DFT results

DFT-r2SCAN gives Na₂TiF₆ (space group P-31m) a cell volume per atom of 12.7 Å³/atom. As measured, Na2TiF6 (P-3m1) has a volume of 13.93 Å³/atom (diffraction). r2SCAN+rVV10 gives UBi (space group Pm-3m) a cell volume per atom of 28.0 Å³/atom. Measurements on UBi (Fm-3m) find a volume of 32.22 Å³/atom (diffraction). DFT-r2SCAN predicts that the (001) surface plane of BaNiGe (space group Pnma) (spin-unpolarized) has an E_vac − E_F of 2.20 eV. DFT-r2SCAN predicts that the (10-10) surface plane of Pd₂TiAl (space group P6₃/mmc) has an E_vac − E_F of 4.38 eV. r2SCAN+rVV10, against HSE06's band edges gives interstitial H in Cs2AgSbCl6 double perovskite (space group Fm-3m) a donor ionisation energy (E_C − E_D) of 1.34 eV, an acceptor level position above E_v of 0.81 eV and a depth ΔE of the deepest defect level from the closer of E_c and E_v of 0.81 eV. DFT-HSE06 predicts that alpha-LiAlO₂ has a theoretical minimum direct band gap of 8.53 eV. DFT-r2SCAN gives Cs₄Zr₆SbTe₁₁ (space group Pm) a net magnetization of 0.00 Bohr magnetons per atom. r2SCAN+U, scaled to measurement gives alpha-CdSO₄ a r²SCAN+U emission energy E_em of Mn²⁺ of 2.22 eV. DFT-PBE gives BaRhPb (space group P4/nmm) a density of 8.05 g/cm³, a signed distance to the hull of all other phases (positive above) of 43 meV/atom, a cohesive energy (E_coh) of 3.88 eV/atom and a density of states at the Fermi level of 1.47 per eV per atom. NEVPT2 predicts that AlVMoO₇ (space group P-1) has a ⁴A2→⁴T2 transition energy of Cr³⁺ of 2.14 eV and an E(⁴T_1(F)) of Cr³⁺ of 3.18 eV. DFT-r2SCAN predicts that BaAg₂Cl₄ (space group I422) has a cell volume per atom of 27.0 Å³/atom. r2SCAN predicts that 4H-SiC:Al,Ge ([Al] = 10^17.6 cm⁻³, [Ge] = 10^19.8 cm⁻³, growth temperature 1400 °C, anion share 1) (remark: an upper limit) has a log10 of the compensating charge concentration in cm⁻³ of 12.